First-principles data

formula & space group & case & method & volume per atom [Å³/atom] & experimental value \\
\hline
LiAcPH & P4/nmm & - & PBEsol & 17.7 & - \\
triclinic RbCdYBr3Cl3 & P1, No. 1 & - & r2SCAN-L & 34.1 & - \\
YH2S2Cl & P21/m & - & BEEF-vdW & 19.7 & - \\
Mo2Ru3Ni & P-6m2 & - & GAM & 14.1 & - \\
monoclinic silver cadmium bismuth oxide Ag3Cd2BiO6 & C2/m, No. 12 & (010)-plane biaxial strain: -2% & HSE06 & 15.5 & - \\
tetragonal silver copper gold antimonide Ag4CuAu3Sb4 & I-42m, No. 121 & - & r2SCAN & 20.8 & - \\
MgZrF6 & Fm-3m & - & SCAN & 15.5 & - \\
rhombohedral strontium copper phosphide SrCu4P2 & R-3m, No. 166 & - & PET-OMat-S (machine-learned potential) & 15.8 & - \\
TiSiC2 & R3m & -0.5% uniaxial strain along [0001] & PET-OMat-S (machine-learned potential) & 11.9 & - \\
tetragonal intermetallic Ti4Cr & I4/m, No. 87 & (001)-plane biaxial strain: +1.5% & HSE06 & 16.4 & - \\
tetragonal intermetallic TiPd2Cu & I4/mmm, No. 139 & - & HSE06 & 14.1 & - \\
cubic intermetallic Ti2NbSn & Fm-3m, No. 225 & - & LDA & 16.8 & - \\
monoclinic Ag2HgGeSe3Te & Cm, No. 8 & at 4 GPa & r2SCAN & 25.3 & - \\
orthorhombic intermetallic VPd & Pmma, No. 51 & uniaxial strain ε = +0.75% along [100] & HSE06 & 13.8 & - \\
ZrSn & P4/mmm & - & PET-OMAD-S (machine-learned potential) & 21.5 & - \\
InGaPBi & P3m1 & - & rMS-RPBEl & 29.2 & - \\
orthorhombic Hf3GeO8 & Immm, No. 71 & - & r2SCAN & 11.7 & - \\
tetragonal zinc copper silicide Zn4CuSi & P4/mmm, No. 123 & - & r2SCAN & 15.8 & - \\
Ta4Au & Fmmm & - & HSE06 & 17.9 & - \\
Heusler NbRu2Al & - & (001)-plane biaxial strain: +1.5% & r2SCAN+D3(BJ) & 14.7 & unstrained NbRu2Al (Fm-3m): volume = 14.43 Å³/atom (diffraction) \\
tetragonal zirconium nickel gallium antimonide Zr2Ni2GaSb & I-42d, No. 122 & - & r2SCAN & 18.0 & - \\
tetragonal magnesium aluminum selenide MgAl2Se4 & I-42m, No. 121 & (001)-plane biaxial strain: +1.5% & LDA & 24.3 & - \\
ZrTiTe4 & P2/m & - & r2SCAN+D3(BJ) & 28.8 & - \\
Sc3GeSe2 & Immm & +1.5% uniaxial strain along [100] & HSE06 & 20.7 & - \\
triclinic Zn3As2O8 & P-1, No. 2 & - & r2SCAN & 12.1 & Zn3As2O8 (P21/c): volume = 11.87 Å³/atom (diffraction) \\
rhombohedral ZnSiS3 & R-3, No. 148 & - & vdW-DF-C09 & 17.3 & - \\
trigonal InAl2NP2 & P3m1, No. 156 & at 4 GPa & PBEsol & 17.9 & - \\
tetragonal intermetallic Ta2Ni & P4/nmm, No. 129 & - & MACE-MPA-0 (machine-learned potential) & 15.7 & Ta2Ni (I4/mcm): volume = 15.69 Å³/atom (diffraction) \\
chalcopyrite beryllium silicon nitride & I-42d, No. 122 & - & LDA & 8.2 & BeSiN2 (Pna21): volume = 8.36 Å³/atom (diffraction) \\
stannite Ag2CdSnS4 & - & - & PET-MAD-S 1.6 (machine-learned potential) & 24.6 & - \\
6H-ZnS & P63mc & at 4.5 GPa & HSE06 & 18.9 & ZnS (16-layer polytype, P63mc) at ambient pressure: volume = 19.78 Å³/atom (diffraction) \\
orthorhombic Hf2TiCoV4Ge4 & Amm2, No. 38 & at 15 GPa & PBEsol & 14.0 & - \\